Calculated properties

Q: What does PBEsol, on the structure from HSE06+D3 give for BiSeI in P3m1?
A: The clamped-ion dielectric permittivity within GGA-PBEsol is 11.83.

Q: What does DFT-PBE give for Sc6NiSi2 in I4/mcm?
A: The heat of formation is -0.47 eV/atom.

Task: estimate the PBE+U result for Mn6CaO10 in C2.
Answer: volume 12.6 A^3/atom

Q: What does DFT-HSE06 give for Pb3Zn3TeO14P2 in P321?
A: The heat of formation is -1.72 eV/atom.

Q: What does DFT-r2SCAN give for NiCsO2 in C2/m (remark: the magnetic order is undecided)?
A: The total magnetic moment per atom is 0.00 Bohr magnetons per atom.

Task: estimate the DFT-HSE06 result for ZnHfN2 in P63mc.
Answer: calculated minimum direct band gap 3.82 eV

Q: What does DFT-r2SCAN give for Al3Pt2RuTh3 in P-62m?
A: The heat of formation is -0.99 eV/atom.

Task: estimate the DD-r2SCANH with spin-orbit coupling result for Ni2TaLiSb2 in I-42d.
Answer: calculated band-gap energy 0.73 eV

Q: What does DFT-HSE06 give for Ag3LiRbCl5 in P1?
A: The calculated minimum direct band gap is 3.30 eV, the crystal density is 3.75 g cm⁻³ and the ΔE vs. competing phases is 24 meV per atom.

Q: What does r2SCAN+rVV10 give for CrMnO4 in P2_1/c?
A: The volume is 9.2 A^3/atom.
In the lab, CrMnO4 (Cmcm) shows a volume of 12.84 Å³/atom (298 K, diffraction).

Q: What does r2SCAN+rVV10 give for CsKSnI6 in I-4?
A: The ΔE vs. competing phases is 12 meV per atom.

Q: What does HSE06+D3 give for Mg5ZnBi4 in P3m1?
A: The total magnetic moment per atom is 0.00 Bohr magnetons per atom.

Q: What does r2SCAN+rVV10 give for AlCs2Cl5 in C2/m?
A: The total magnetic moment per atom is 0.00 Bohr magnetons per atom.

Q: What does DFT-r2SCAN give for MgCaGe in Pnma?
A: The total magnetic moment per atom is 0.00 Bohr magnetons per atom.

Q: What does DFT-PBE give for Ag4Sn3Se5 in R-3m?
A: The total magnetic moment per atom is 0.00 Bohr magnetons per atom.

Task: estimate the DFT-r2SCAN result for LuSnSbO6 in P312.
Answer: crystal density 7.42 g cm⁻³, ΔE vs. competing phases 31 meV per atom and E_coh per atom 5.35 eV/atom

Task: estimate the DFT-HSE06 result for Ti2HfN3I3 in Pmmn.
Answer: calculated band-gap energy 1.15 eV

Task: estimate the vdW-DF-cx result for Nb2Br7F3 in C2.
Answer: total magnetic moment per atom 0.00 Bohr magnetons per atom

Task: estimate the DFT-PBEsol result for PtLa2Si2 in C2/m.
Answer: total magnetic moment per atom 0.00 Bohr magnetons per atom

Q: What does DFT-r2SCAN give for Fe4ZrHf in F-43m?
A: The crystal density is 9.29 g cm⁻³, the ΔE vs. competing phases is 2 meV per atom, the E_coh per atom is 5.34 eV/atom and the DOS(EF) is 0.55 per eV per atom.

Task: estimate the DFT-r2SCAN result for IrSiAs in Pmn2_1.
Answer: volume 16.3 A^3/atom

Task: estimate the DFT-r2SCAN result for BaRu4Sb12 in Im-3.
Answer: heat of formation -0.39 eV/atom

Q: What does DFT-PBEsol give for BiAgOI2 in P2_1/m?
A: The total magnetic moment per atom is 0.00 Bohr magnetons per atom.

Task: estimate the DFT-PBE result for Zr2CoAl3 in R-3m.
Answer: total magnetic moment per atom 0.00 Bohr magnetons per atom